DFT results

We ran GGA-PBEsol on a (10-10)-oriented surface of titanium niobium nitride (Ti2NbN3) (space group P-3m1, trigonal) (10.4 Å thick film) and found that its density of states N(E) averaged over approximately E_F ± 0.2 eV is 0.444 states/eV per atom. We ran GGA-PBEsol on calcium palladium gold silicide (Ca2Pd3AuSi4) (space group C222, orthorhombic) and found that its atomic volume is 17.4 Å^3/atom. In the lab, bulk AlN (2H, P63mc) shows a band gap of 6.2 eV (direct). When the aluminum nitride (110) surface (space group Fm-3m, cubic) (7.2 Å thick film) is calculated with HSEsol, the calculated band gap is 1.91 eV. We ran vdW-DF-C09 on Hf2ZrTiS8 (space group P2/m) and found that its harmonic average of the effective mass of holes over crystal directions is 0.673 mₑ. When a 2D slab of gallium(II) selenide is calculated with GLLB-SC, the calculated band gap is 2.90 eV. As measured, SiC (F-43m) has a volume of 10.35 Å³/atom (diffraction). When zinc-blende silicon carbide is calculated with r²SCAN, the atomic volume is 10.3 Å^3/atom. When a neutral N-on-As antisite (N_As) in Ga3AlN3As (space group P3m1, trigonal) (32-atom host supercell) is calculated with WC, the density of states N(E) averaged over approximately E_F ± 0.4 eV is 0.096 states/eV per atom. We ran MACE-MPA-0 (machine-learned potential) on TiPtSi2 (space group Pmn21) and found that its atomic volume is 14.3 Å^3/atom. When ordered Sn0.5Ge0.5O2 (space group Pmn21, orthorhombic) is calculated with GW (G0W0@PBEsol), the calculated band gap is 2.09 eV. We ran GGA-PBE on ordered Hf0.5Zr0.5Ge0.5Si0.5O4 (space group Pm, monoclinic) and found that its atomic volume is 10.9 Å^3/atom. When ThHfPd6 intermetallic (space group P63/mmc, hexagonal) is calculated with MACE-MPA-0 (machine-learned potential), the atomic volume is 17.5 Å^3/atom. We ran MACE-MPA-0 (machine-learned potential) on Pt3ZnNi2 intermetallic (space group C2/m, monoclinic) and found that its atomic volume is 13.7 Å^3/atom. We ran PBE+D3(BJ) on a sheet of TiSn2S6 (space group C2/m) (2 layers) and found that its calculated lowest direct bandgap is 0.919 eV. We ran PBE+D3(BJ) on a Cu dopant on a Hg site (Cu_Hg) in ordered Hg0.5Zn0.5Se0.5Te0.5 (space group R3m, rhombohedral) (substitution level 1/7) (remark: doubtful) and found that its net spin magnetic moment per cell is 0.196 Bohr magnetons and its maximum site-projected spin moment is 0.052 Bohr magnetons. When a neutral Mg vacancy (V_Mg) (site 1 of 2) in ordered Mg2Ge0.5Si0.5O4 (space group P3m1, trigonal) (28-site supercell, all Δμ = 0 relative to the elemental phases) is calculated with r²SCAN, the energy of formation is 9.22 eV. When molybdenum phosphide (space group P63/mmc, hexagonal) is calculated with GGA-PBEsol, the density of states N(E) averaged over approximately E_F ± 0.2 eV is 0.429 states/eV per atom.